According to r2SCAN meta-GGA, Ni3In2 [P-3m1] (in the Au3In2 lattice) has an average DOS within approximately ±0.2 eV of the Fermi level of 0.761 states/eV per atom, a spin polarization near the Fermi level of -29.27 % and a maximum atom-resolved spin moment of 0.925 Bohr magnetons.
According to TM, Mn3Ge [Pm-3m] (+1.5% uniaxial strain along [001]) has an average DOS within approximately ±0.2 eV of the Fermi level of 1.027 states/eV per atom, an average v_F of 2.059 10⁵ m/s, a spin polarization near the Fermi level of 44.91 % and a maximum atom-resolved spin moment of 1.831 Bohr magnetons. Measurements on unstrained Mn3Ge (D0_19, P63/mmc) find an ordered moment of 2.4 μB (for Mn, 77 K, composition Mn3.4Ge).
At the HSEsol level, ZrIr7 [Fm-3m] shows an average DOS within approximately ±0.2 eV of the Fermi level of 0.419 states/eV per atom.
According to DFT (PBEsol), Rb3OsSe4 [I4/mmm] has an average DOS within approximately ±0.2 eV of the Fermi level of 0.683 states/eV per atom, a spin polarization near the Fermi level of 29.62 % and a maximum atom-resolved spin moment of 0.660 Bohr magnetons.
At the PBEsol+SOC level, MnCoGe [I4mm] shows an average DOS within approximately ±0.2 eV of the Fermi level of 0.752 states/eV per atom, a maximum atom-resolved spin moment of 2.136 Bohr magnetons and a highest atom-resolved orbital moment m_L in absolute value of 0.026 Bohr magnetons. Experimentally, MnCoGe (hexagonal Ni2In-type, P63/mmc) has an ordered moment of 2.4 μB (for Mn, NMR).
At the rev-vdW-DF2 level, TiTaSe4 [C2/m] (on the lattice of HfTaSe4) shows an average DOS within approximately ±0.2 eV of the Fermi level of 0.525 states/eV per atom.
According to DFT (PBEsol), Sc4Au3Zn [P4/mmm] has an average DOS within approximately ±0.2 eV of the Fermi level of 0.757 states/eV per atom, a polycrystalline shear modulus in the Voigt-Reuss-Hill approximation of 42.59 GPa, a Hill Young's modulus E_H of 112.8 GPa, a single-crystal elastic constant C11 of 140.9 GPa, a single-crystal elastic constant C12 of 90.61 GPa and a single-crystal elastic constant C13 of 89.97 GPa.
At the HSE06+D3(BJ) level, TaTi2Se4Te2 [P3m1] (remark: doubtful: the average over energy may be far from the value at the Fermi level itself, and can even change the other way) shows an average DOS within approximately ±0.2 eV of the Fermi level of 0.423 states/eV per atom.